Bi<sub>3</sub>O<sub>3</sub>(OH)F<sub>2</sub> [#1] by DFT-HSE06 → computed least direct gap 4.34 eV
NaAgHfF6 [P-6] by DFT-HSE06 → computed least direct gap 5.78 eV
KLiMgAs<sub>2</sub> [#119] by DFT-HSE06 → computed least direct gap 0.46 eV
AgZrIO<sub>6</sub> [#149] by HSE06+D3 → computed least direct gap 2.39 eV, density 5.50 g/cm³, energy above competing phases 278 meV/atom
cubic perovskite thallium manganese fluoride by DFT-HSE06 → computed least direct gap 4.44 eV
Cs<sub>2</sub>AgFeF<sub>6</sub> [#166] by r²SCAN+U → computed least direct gap 2.47 eV
Li<sub>3</sub>FeH<sub>5</sub> [#44] by DFT-r2SCAN → computed least direct gap 1.37 eV
K<sub>3</sub>CuC<sub>4</sub> [#132] by DFT-HSE06 → computed least direct gap 3.76 eV
Li<sub>3</sub>MoCl<sub>6</sub> [#160] by r²SCAN+D4 → computed least direct gap 2.43 eV
TmOBr [#123] by DFT-HSE06 (remark: 4f levels left out) → computed least direct gap 2.96 eV
TlVCl<sub>3</sub> [#194] by r²SCAN+U → computed least direct gap 2.82 eV
Bi<sub>2</sub>O<sub>2</sub>(SeO<sub>3</sub>) [#36] by DFT-HSE06 → computed least direct gap 3.34 eV
monoclinic TaTbO4 [#13] by DFT-PBE (remark: 4f levels left out) → computed least direct gap 4.42 eV; vs measured: TaTbO4 (C2/c): band gap 4.0 eV (optical transmittance)
La<sub>3</sub>SbO<sub>3</sub>F<sub>3</sub> [#160] by DFT-HSE06 → computed least direct gap 2.54 eV
Cs<sub>2</sub>CdSn [#63], ISPIN = 1 by DFT-r2SCAN → computed least direct gap 0.45 eV
NaCoAlH<sub>5</sub> [#129] by DFT-HSE06 → computed least direct gap 1.44 eV
Li3As [P63/mmc] by DFT-HSE06 → computed least direct gap 2.51 eV
Cs3AgTeSe [R3c] by DFT-HSE06 → computed least direct gap 2.69 eV
InAl<sub>5</sub>Se<sub>8</sub> [#5] by HSEsol → computed least direct gap 3.03 eV, density 4.15 g/cm³, energy above competing phases 46 meV/atom
vacancy-ordered double perovskite Rb2PdBr6 [Fm-3m] by DFT-HSE06 → computed least direct gap 1.28 eV
KCu<sub>3</sub>S<sub>2</sub> [#12] by DFT-HSE06 → computed least direct gap 1.62 eV; vs measured: band gap 1.46 eV (powder, UV-vis absorption)
titanium(IV) sulfide (TiS<sub>2</sub>) [#14] by DFT-PBE → computed least direct gap 0.39 eV
KCaBi [P4/nmm] by DFT-HSE06 → computed least direct gap 1.64 eV
Hg<sub>2</sub>P<sub>2</sub>Se<sub>5</sub>S [#9] by DFT-HSE06 → computed least direct gap 2.00 eV